ordered Hg₀.₅Zn₀.₅S (R3m, rhombohedral) was studied in DFT (PBEsol), where its ρ equals 6.170 g cm⁻³, its mean nearest-neighbour distance equals 2.376 Å, its lattice parameter a equals 3.956 Å and its average Hg-site bond length (4 nearest neighbors) equals 2.515 Å.

Lu₄RuAuAg₂ intermetallic (R3̄m, rhombohedral) was studied in DFT (LDA), where its density of states within about 0.2 eV of the Fermi energy equals 0.549 states/eV per atom.

tetragonal Pt₂Si (uniaxial [100] strain of +3.6%) was studied in CHGNet 0.3.0 (machine-learned potential), where its average volume per atom equals 15.9 Å³/atom. As measured, unstrained Pt2Si (I4/mmm) has a volume of 15.49 Å³/atom (diffraction).

TaNbMo₂As₄ (tantalum niobium molybdenum arsenide) (Pm, monoclinic) (biaxially strained by -3.6% in the (001) plane) was studied in DFT (PBE), where its longest Ta bond length in the first coordination shell equals 2.777 Å and its lattice strain Δd/d0 of the (001) planes equals 3.639 %.

TiMoN₂ (titanium molybdenum nitride) (P6₃/mmc, hexagonal) (biaxially strained by +2% in the (0001) plane) was studied in DFT (PBEsol), where its lattice parameter a equals 2.890 Å, its c equals 10.99 Å, its ρ equals 7.177 g cm⁻³, its mean nearest-neighbour distance equals 2.154 Å, its shortest Ti nearest-neighbour distance equals 2.146 Å and its longest Ti bond length in the first coordination shell equals 2.146 Å.

Within revTPSS, TiNbNi₄Al₂ intermetallic (P4/mmm, tetragonal) (keeping the TiNbRu₄Al₂ lattice) is found to have a density of states within about 0.2 eV of the Fermi energy of 0.894 states/eV per atom.

Co₃Ni₄Sn₄ intermetallic (P3m1, trigonal) was studied in DFT (LDA), where its average volume per atom equals 13.6 Å³/atom.

TiAsCl (P3m1) was studied in DFT (LDA), where its frequency of the lowest Γ-point optical mode (negative values denote imaginary frequencies) equals 153.8 cm-1.